Q: What does DFT-PBE give for MnMoGe2 [P21, no. 4] (-1% equibiaxial strain in (001))?
A: The cell parameter a is 4.884 Å, the lattice parameter b is 4.833 Å, the c-axis lattice parameter is 4.980 Å, the density is 8.367 g/cm³, the mean nearest-neighbor separation is 2.485 Å and the shortest Ge nearest-neighbour distance is 2.471 Å.

Task: estimate the DFT-PBEsol result for Re3N [P-6m2] (+1% biaxial strain in the (11-20) plane).
Answer: strain energy 6.202 meV per atom and avg. in-plane stress (+ = tension) 8.204 GPa

Task: estimate the DFT-PBEsol result for Ni2GeSi [Pmn21] (+3% biaxial strain in the (001) plane).
Answer: cell volume per atom 12.8 A^3/atom

Q: What does DFT-PBE give for Y2GaSbN4 [P3m1] (at 3 GPa)?
A: The cell parameter a is 3.839 Å, the c-axis lattice parameter is 10.12 Å, the density is 5.469 g/cm³, the mean nearest-neighbor separation is 2.136 Å and the ⟨d_NN⟩ (Sb site, 4-fold coordination) is 2.197 Å.

Q: What does DFT-PBEsol give for HfSiC2 [P3m1, no. 156]?
A: The cell volume per atom is 12.7 A^3/atom.

Task: estimate the DFT-PBEsol result for Hf3TiN2 [Amm2, no. 38].
Answer: theoretical energy band gap 0.00 eV

Q: What does DFT (r2SCAN) give for Ba2Co3AgO6 [Fmmm]?
A: The net spin moment is 0.00 μB per atom.

Task: estimate the r2SCAN+D3(BJ) result for Zr3TiO8 [Pm-3m, no. 221].
Answer: formation energy -3.54 eV atom⁻¹

Q: What does DFT-PBEsol give for Ti4CN3 [C2/m, no. 12] (+2.4% equibiaxial strain in (001))?
A: The cell volume per atom is 9.8 A^3/atom.

Q: What does GFN1-xTB (tight binding) give for In7P4As3 [R3m]?
A: The cell volume per atom is 27.1 A^3/atom.

Q: What does DFT-PBEsol give for Cd3ZnS3Se [R3m]?
A: The wavenumber of the lowest-lying optical phonon at the Brillouin zone centre (negative if imaginary) is 49.10 cm⁻¹.

Task: estimate the DFT-PBE result for CaMgSi [Pnma] (+1.6% uniaxial strain along [001]).
Answer: cell volume per atom 23.1 A^3/atom
In the lab, unstrained CaMgSi (Pnma) shows a volume of 22.93 Å³/atom (296 K, diffraction).

Task: estimate the DFT-PBEsol result for GaAl5N3P3 [Cm, no. 8] (+1% equibiaxial strain in (001)).
Answer: cell volume per atom 15.0 A^3/atom

Q: What does GW (G₀W₀@PBEsol) give for SiGe [P-6m2, no. 187]?
A: The theoretical min. direct gap is 1.004 eV.

Task: estimate the EAM (force field) result for alpha2-trititanium aluminide.
Answer: wavenumber of the lowest-lying optical phonon at the Brillouin zone centre (negative if imaginary) 138.6 cm⁻¹

Task: estimate the HSE06@PBE result for SnSi3O8 [C2, no. 5] (-1.2% equibiaxial strain in (001)).
Answer: theoretical energy band gap 5.40 eV

Q: What does DFT (LDA) give for Cs2PbSnBr6 [Fm-3m, no. 225] (+0.8% [001] uniaxial strain)?
A: The harmonic average of the effective mass of holes over crystal directions is 0.057 m₀, the strain energy is 0.490 meV per atom and the axial stress under uniaxial loading (tensile positive) is 0.506 GPa.

Task: estimate the DFT-PBE result for WTeMo2O12 [I4mm] (+3% biaxial strain in the (001) plane, other dimensions held) (remark: doubtful).
Answer: harmonic average of the effective mass of holes over crystal directions 1.699 m₀

Q: What does DFT-PBEsol give for InGa3Al2N6 [Cm, no. 8] (+2% equibiaxial strain in (001))?
A: The electron effective mass is 0.19 m₀.

Q: What does DFT-PBE give for HfTiN2 [P4/mmm] (+3% biaxial strain in the (001) plane)?
A: The density of states N(E) averaged over approximately E_F ± 0.2 eV is 0.448 states/eV per atom, the mean carrier speed at the Fermi energy is 6.833 10⁵ m/s and the avg. in-plane stress (+ = tension) is 15.39 GPa.

Task: estimate the PET-OMAD-S (machine-learned potential) result for Zr4InAlN2 [P-6m2] (remark: without LO-TO splitting).
Answer: highest Γ-point phonon frequency 532 cm⁻¹

Task: estimate the DFT (r2SCAN) result for a sheet of titanium nitride bromide.
Answer: CBM depth below vacuum 5.72 eV

Task: estimate the Tersoff (force field) result for Ge3Si11 [Imm2, no. 44] ([100] axis strained by +3%, remaining dimensions unchanged).
Answer: strain energy 9.795 meV per atom and axial stress under uniaxial loading (tensile positive) 5.013 GPa

Q: What does DFT-PBE give for BiInN2 [R-3m, no. 166]?
A: The stiffness matrix element C44 is 63.01 GPa, the Poisson's ratio ν_H in the Hill approximation is 0.293, the speed of sound (longitudinal, polycrystalline) is 4.830 km/s, the isotropic aggregate V_S is 2.614 km/s and the Debye temperature (elastic) is 351.2 K.